Computed values

## β-Si3N4 (P63/m), (0001) surface, 4.4 Å film
GLLB-SC results
computed band gap: 3.28 eV
measured: bulk Si3N4 (Fd-3m): band gap = 5.05 eV